First-principles data

ScSbSe (P4/nmm) | GGA-PBEsol | elastic stiffness coefficient c33 115.8 GPa | elastic stiffness coefficient c44 26.20 GPa | Hill-averaged Poisson ratio 0.228 | polycrystalline P-wave velocity 4.452 km s⁻¹ | v_t (polycrystal) 2.643 km s⁻¹ | Debye temperature from elastic constants 305.7 K
cubic rhenium trioxide (Pm3̄m), +0.5% uniaxial strain parallel to [111] | MS-B86bl | near-Fermi-level density of states (DOS, window half-width ≈ 0.2 eV) 0.225 states/eV per atom | mean carrier speed at the Fermi energy 8.604 10⁵ m/s | elastic strain energy 0.175 meV per atom | applied uniaxial stress (σ > 0 for tension) 0.987 GPa
Cs₂CdH₄ (I4/mmm) | r2SCAN meta-GGA | ΔH_f -0.17 eV/atom
Ca₂PdNiZn (Imm2) | PET-OMat-S (machine-learned potential) | softest optical mode frequency at q = 0 (negative if unstable) 90.97 cm⁻¹
V₂WRh (P4/mmm), lattice fixed to that of Ti₂WRh | r2SCAN meta-GGA | theoretical bandgap energy 0.00 eV
FeAu₃ (I4/mmm) | SevenNet-l3i5 (machine-learned potential) | V/N 16.5 Å³/atom
CaZn₂Al₂Se₆ (P1) | GGA-PBEsol | bulk modulus 36 GPa
orthorhombic-II hafnium oxide, +2.4% (001) biaxial strain, out-of-plane dimension fixed | HSE06 hybrid DFT | theoretical bandgap energy 5.04 eV; vs measured: unstrained HfO2 (amorphous): band gap = 5.7 eV (electron energy loss spectroscopy)
RuIr₇ (Fm3̄m) | HSE06 hybrid DFT | V/N 13.9 Å³/atom
Ta₂PtPd (Amm2) | HSE06 hybrid DFT | near-Fermi-level density of states (DOS, window half-width ≈ 0.2 eV) 0.636 states/eV per atom | mean carrier speed at the Fermi energy 3.675 10⁵ m/s
KNa₂BN₂ (I4/mmm) | r2SCAN meta-GGA | a 4.202 Å | unit cell dimension c 10.26 Å | density 2.271 g/cc | mean nearest-neighbour distance 1.978 Å; vs measured: a = 4.236, c = 10.301 Å (X-ray powder diffraction)
TiAgZn₂ (Fm3̄m) | GGA-PBEsol | near-Fermi-level density of states (DOS, window half-width ≈ 0.2 eV) 0.621 states/eV per atom | mean carrier speed at the Fermi energy 3.340 10⁵ m/s
Rb2LiIrBr6 (P-3m1) | evGW0@r2SCAN | theoretical bandgap energy 4.12 eV
CsK2Ac3Te6 (C2/m) | r2SCAN meta-GGA | V/N 43.7 Å³/atom
CsTaOBrF3 (P1) | r2SCAN+D3(BJ) | bulk modulus 14 GPa
IrRh₅Co₄ (Cmmm) | r2SCAN meta-GGA (remark: not the ground state; doubtful) | Hill-averaged shear modulus G_H 101.1 GPa | E_VRH 263.1 GPa | highest Γ-point phonon frequency of the simulation cell 241.8 cm⁻¹ | ΔH_mix relative to Rh₃Co₂ (I4/mmm) and Ir₃Co₂ (I4/mmm) 8.599 meV per atom | Hill-averaged Poisson ratio 0.301 | polycrystalline P-wave velocity 5.434 km s⁻¹